MS2 run on galena (lead(II) sulfide), (110) face, thickness t = 12.5 Å finished: calculated VBM–CBM gap = 1.14 eV; vs lab value: bulk PbS (Fm-3m): band gap 0.4 eV (298 K)
PBEsol+D3(BJ) run on PbSiC2 in R3m finished: calculated VBM–CBM gap = 0.51 eV
PBE+D3 run on K2Na3Cl5 in I4/mmm, (100) surface, 4.2 Å film finished: calculated VBM–CBM gap = 4.57 eV
DFT-LDA run on (111) bcc iron surface in Im-3m, thickness t = 7.2 Å finished: calculated VBM–CBM gap = 0.00 eV; vs lab value: bulk Fe (Im-3m): band gap 0 eV (a metal, no gap)
GW (G0W0 from PBE) run on GeSi5 in P21/m finished: calculated VBM–CBM gap = 1.00 eV
RPBE run on MoPAs in Cmc21, (010) surface, 11.6 Å film finished: calculated VBM–CBM gap = 0.00 eV
HSE03 run on ZnSnSb2 in I-42d, (110) surface, 8.9 Å film finished: calculated VBM–CBM gap = 0.44 eV; vs lab value: bulk ZnSnSb2 (chalcopyrite, I-42d): band gap 0.4 eV
HSE06@PBE run on (11-20) Ca3SSe2 surface in P-6m2, thickness t = 6.1 Å finished: calculated VBM–CBM gap = 2.83 eV
DFT (PBEsol) run on (110) AgCu surface in P4/nmm, thickness t = 7.9 Å finished: calculated VBM–CBM gap = 0.00 eV
HSE06 hybrid DFT run on zinc blende ZnS in F-43m finished: calculated VBM–CBM gap = 3.48 eV; vs lab value: band gap 3.68 eV (zinc blende, direct, bulk)
HSE06@PBE run on Ca3AsBr3 in Pm-3m finished: calculated VBM–CBM gap = 2.69 eV
HSE06@PBE run on antimony(III) telluride in Pnma, 2D sheet, 1 monolayer finished: calculated VBM–CBM gap = 1.20 eV; vs lab value: bulk Sb2Te3 (rhombohedral, R-3m): band gap 0.3 eV
LDA (VWN) run on (111) δ′-LiAl3 surface in Pm-3m, thickness t = 9.3 Å finished: calculated VBM–CBM gap = 0.00 eV
HSE06@PBE run on (0001) beta-germanium(IV) nitride surface in P63/m, thickness t = 4.6 Å finished: calculated VBM–CBM gap = 1.55 eV
DFT (PBEsol) run on PtPd2Bi3 in R-3c finished: calculated VBM–CBM gap = 0.00 eV
DFT-LDA run on CoCuSi2, (010) surface slab, thickness ≈ 12 Å, indices referred to the ordered cell, Li substituted for the outermost Cu finished: calculated VBM–CBM gap = 0.00 eV
DFT-LDA run on (11-20) Zn5S3Se2 surface in R3m, thickness t = 7.7 Å finished: calculated VBM–CBM gap = 2.67 eV
WC run on (100) gallium orthophosphate surface in I-4, thickness t = 9.9 Å finished: calculated VBM–CBM gap = 3.27 eV; vs lab value: bulk GaPO4 (P3121): band gap 7.1 eV
rev-vdW-DF2 run on (010) Ga2S2Se surface in Cc, thickness t = 13.1 Å finished: calculated VBM–CBM gap = 1.31 eV
DFT (PBE) run on TiW4 in R-3m finished: calculated VBM–CBM gap = 0.00 eV
DFT-LDA run on (110) Co2GaAl surface in P4/mmm, thickness t = 4.1 Å finished: calculated VBM–CBM gap = 0.00 eV
HSE06@PBE run on (001) α-cristobalite silicon dioxide surface, thickness t = 7.0 Å finished: calculated VBM–CBM gap = 5.41 eV; vs lab value: bulk SiO2 (amorphous, fused silica): band gap 9.0 eV (298 K)
r2SCAN meta-GGA run on thorium monophosphide in Pm-3m finished: calculated VBM–CBM gap = 0.00 eV; vs lab value: ThP (rocksalt, Fm-3m): band gap 0 eV (metallic, no gap)
PBE+SOC run on (001) rock salt indium(III) nitride surface, thickness t = 11.8 Å finished: calculated VBM–CBM gap = 0.00 eV; vs lab value: bulk InN (phase not stated): band gap 0.7 eV (approximate, revised value)